First-principles data

| Crystal | Symmetry | System | Method | Average volume per atom [Å3/atom] | experiment |
|---|---|---|---|---|---|
| NbNiCo4 | F-43m | - | hybrid DFT (HSE06) | 12.3 | - |
| GaIn3As3P | R3m, rhombohedral | - | SG4 | 26.0 | - |
| Sc4SbTe4 | C2/m, monoclinic | -3% uniaxial strain along [001] | DFT (r2SCAN) | 27.6 | - |
| Ga2Se2Te | I41md, tetragonal | +1.5% biaxial strain in the (100) plane | DFT-PBEsol | 28.9 | unstrained Ga2Se2Te (I41md): volume 28.26 Å³/atom (diffraction) |
| GaRhHfMg | F-43m, cubic | - | hybrid DFT (HSE06) | 16.8 | - |
| InHf2S | R3m, rhombohedral | - | BLYP | 21.2 | - |
| SrSn5 | P6/mmm | - | optB86b-vdW | 28.4 | - |
| IrCr3 | Pm-3n, cubic | - | DFT (LDA) | 11.8 | volume 12.85 Å³/atom (diffraction) |
| AlAcLi2TeSe2S | P1, triclinic | - | DFT-PBEsol | 23.6 | - |
| Al2PtRhTi2 | P-6m2, hexagonal | - | DFT-PBEsol | 14.7 | - |
| PbIn2Cl6 | R3, rhombohedral | - | DFT-PBEsol | 28.4 | - |
| Rh2LaCa | P4/mmm, tetragonal | - | DFT (r2SCAN) | 21.4 | - |
| SrB2C2 | I4/mcm, tetragonal | - | DFT (r2SCAN) | 11.9 | - |
| HfMg6O8 | Fm-3m, cubic | - | LDA+U | 10.1 | - |
| CdN6 | C2, monoclinic | -2.4% uniaxial strain along [100] | r²SCAN+SOC | 14.1 | - |
| GaRuMg | Pmmm, orthorhombic | - | DFT (r2SCAN) | 18.1 | - |
| zinc blende MgTe | - | - | TM | 33.1 | MgTe (P63mc): volume 33.00 Å³/atom (diffraction) |
| WScB2 | Amm2, orthorhombic | - | DFT (r2SCAN) | 11.3 | - |
| MgPb2SSe2 | Imm2, orthorhombic | - | DFT (LDA) | 24.1 | - |
| Ti2SSe2Te | P3m1, trigonal | - | r²SCAN+D3(BJ) | 22.5 | - |
| HgCa3F8 | Pm-3m, cubic | - | DFT (r2SCAN) | 13.7 | - |
| InAl3N4 | P-43m, cubic | - | SCAN+rVV10 | 11.5 | - |
| CaS | R3m, rhombohedral | - | DFT-PBEsol | 22.7 | CaS (Fm-3m): volume 23.03 Å³/atom (diffraction) |
| W3Pt | P2/m | - | HSEsol | 15.4 | - |